Relaxed structures from a DFT study of InP (F-43m) with Ca on 1.56% of the In sites (3.1×10²⁰ cm⁻³); periodic array of neutral dopants, at the undoped r2SCAN+rVV10 lattice

They can include metastable forms, forms that only their symmetry keeps from distorting, and reference structures, such as a clean host or a free molecule. Many lattices were held, and may come from another functional.

A doped cell (1 Ca, 63 In and 64 P atoms), relaxed in r2SCAN on the undoped crystal's lattice:
128
Lattice="0 11.7714 11.7714 11.7714 0 11.7714 11.7714 11.7714 0" pbc="T T T"
Ca 0 0 0
In 2.961 2.961 0.023
In 8.811 8.811 0.023
P 4.435 4.435 1.475
P 7.337 7.337 1.475
P 1.568 1.568 1.568
P 10.204 10.204 1.568
In 5.885 2.943 2.943
In 2.943 5.885 2.943
In 8.828 5.887 2.943
In 5.887 8.828 2.943
In 2.961 0.023 2.961
In 0.023 2.961 2.961
In 11.749 8.811 2.961
In 8.811 11.749 2.961
P 4.435 1.475 4.435
P 1.475 4.435 4.435
P 7.357 4.414 4.414
P 10.296 7.337 4.435
P 4.414 7.357 4.414
P 7.337 10.296 4.435
P 13.245 10.298 4.407
P 10.298 13.245 4.407
In 2.943 2.943 5.885
In 8.828 2.943 5.887
In 5.886 5.886 5.886
In 2.943 8.828 5.887
In 8.828 8.828 5.885
In 14.711 8.832 5.882
In 11.771 11.771 5.873
In 8.832 14.711 5.882
P 7.337 1.475 7.337
P 10.296 4.435 7.337
P 1.475 7.337 7.337
P 4.435 10.296 7.337
P 4.414 4.414 7.357
P 7.357 7.357 7.357
P 13.247 7.358 7.358
P 10.301 10.301 7.355
P 16.185 10.296 7.358
P 7.358 13.247 7.358
P 13.241 13.241 7.355
P 10.296 16.185 7.358
In 8.811 0.023 8.811
In 5.887 2.943 8.828
In 11.749 2.961 8.811
In 2.943 5.887 8.828
In 8.828 5.885 8.828
In 14.711 5.882 8.832
In 0.023 8.811 8.811
In 5.885 8.828 8.828
In 11.77 8.827 8.827
In 17.661 8.832 8.832
In 2.961 11.749 8.811
In 8.827 11.77 8.827
In 14.716 11.772 8.827
In 5.882 14.711 8.832
In 11.772 14.716 8.827
In 8.832 17.661 8.832
P 10.204 1.568 10.204
P 1.568 10.204 10.204
P 7.337 4.435 10.296
P 13.245 4.407 10.298
P 4.435 7.337 10.296
P 10.301 7.355 10.301
P 16.185 7.358 10.296
P 7.355 10.301 10.301
P 13.243 10.299 10.299
P 19.136 10.298 10.298
P 4.407 13.245 10.298
P 10.299 13.243 10.299
P 16.188 13.241 10.301
P 7.358 16.185 10.296
P 13.241 16.188 10.301
P 10.298 19.136 10.298
In 8.811 2.961 11.749
In 2.961 8.811 11.749
In 11.771 5.873 11.771
In 8.827 8.827 11.77
In 14.716 8.827 11.772
In 5.873 11.771 11.771
In 11.771 11.771 11.771
In 17.67 11.771 11.771
In 8.827 14.716 11.772
In 14.716 14.716 11.77
In 11.771 17.67 11.771
In 17.657 17.657 11.778
P 10.298 4.407 13.245
P 7.358 7.358 13.247
P 13.241 7.355 13.241
P 4.407 10.298 13.245
P 10.299 10.299 13.243
P 16.188 10.301 13.241
P 7.355 13.241 13.241
P 13.243 13.243 13.243
P 19.136 13.245 13.245
P 10.301 16.188 13.241
P 16.185 16.185 13.247
P 13.245 19.136 13.245
In 8.832 5.882 14.711
In 5.882 8.832 14.711
In 11.772 8.827 14.716
In 8.827 11.772 14.716
In 14.716 11.77 14.716
In 11.77 14.716 14.716
In 17.661 14.711 14.711
In 14.711 17.661 14.711
P 10.296 7.358 16.185
P 7.358 10.296 16.185
P 13.241 10.301 16.188
P 10.301 13.241 16.188
P 16.185 13.247 16.185
P 13.247 16.185 16.185
P 19.128 16.186 16.186
P 16.186 19.128 16.186
In 8.832 8.832 17.661
In 11.771 11.771 17.67
In 17.657 11.778 17.657
In 14.711 14.711 17.661
In 11.778 17.657 17.657
In 17.657 17.657 17.657
In 23.536 17.657 17.657
In 17.657 23.536 17.657
P 10.298 10.298 19.136
P 13.245 13.245 19.136
P 16.186 16.186 19.128
P 19.128 19.128 19.128
In 17.657 17.657 23.536
